Computed values

[DFT (r2SCAN)] B₂BeO₄ [#6]: bulk modulus = 175 GPa
[DFT (r2SCAN)] Hf4Os3Ir [I4/mmm]: formation energy = -0.80 eV per atom
[hybrid DFT (HSE06)] F₂OPb₂ [#132]: volume = 20.9 Å³ per atom; vs expt.: F2OPb2 (P42/nmc): volume = 19.02 Å³/atom (diffraction)
[DFT (r2SCAN)] Ba₂CMnO₅ [#7]: formation energy = -2.38 eV per atom